{"formula": "Ga2AlAsSb2", "sg": "Imm2", "xc": "DFT (PBEsol)", "average volume per atom [Å^3/atom]": 26.7}
{"formula": "SnSb7", "sg": "R-3", "xc": "RPBE", "average volume per atom [Å^3/atom]": 32.1}
{"formula": "Zr3TiPt4Si4", "sg": "Pm", "case": "(001) in-plane biaxial strain of -1%", "xc": "r2SCAN meta-GGA", "average volume per atom [Å^3/atom]": 15.8}
{"formula": "NaO", "sg": "P-62m", "xc": "DFT (PBEsol)", "average volume per atom [Å^3/atom]": 12.3, "measured": "volume = 12.48 Å³/atom (diffraction)"}
{"formula": "Na2AgInP2", "sg": "P-4m2", "xc": "MS2", "average volume per atom [Å^3/atom]": 21.0}
{"formula": "GaB5N4As2", "sg": "P3m1", "xc": "DFT-LDA", "average volume per atom [Å^3/atom]": 11.1}
{"formula": "TaWNb", "sg": "P3m1", "xc": "PET-OMat-S (machine-learned potential)", "average volume per atom [Å^3/atom]": 18.0}
{"formula": "Gd3TaO7", "sg": "C2221", "xc": "PBE+U", "average volume per atom [Å^3/atom]": 14.2}